DFT results

[GGA-PBE] NaY2ScS4 (C2/m, No. 12), under uniaxial strain of -1.5% in the [010] direction: volume per atom = 20.4 A^3/atom
[GGA-PBEsol] TiRuP (P-62m, No. 189): a = 6.206 Å, c-axis length = 3.630 Å, volumetric mass density = 7.402 g/cm3, average nearest-neighbor distance = 2.442 Å [experiment: a = 6.325 Å (powder X-ray diffraction)]
[revPBE] Li2TiWO6 (P4/m, No. 83): volume per atom = 11.0 A^3/atom
[r²SCAN] ScTaAlAs (Pmmn, No. 59): DOS near EF (about ±0.2 eV) = 0.327 states/eV per atom
[r²SCAN] NaSrNbBiO6 (F-43m): ΔHf = -2.29 eV atom⁻¹
[DFT-LDA] Zn2GaIn3O8 (Cm, No. 8): ΔHf = -1.79 eV atom⁻¹
[EAM (force field)] Cu3Al (P4/mmm, No. 123): lowest zone-centre optic mode frequency (negative when imaginary) = 166.1 cm^-1
[MACE-MPA-0 (machine-learned potential)] In2GeHfO7 (Cm), +1.5% biaxial strain in the (001) plane: total energy per atom referenced to zero strain = 4.008 meV per atom, average of the two in-plane principal stresses (tension taken as positive) = 2.896 GPa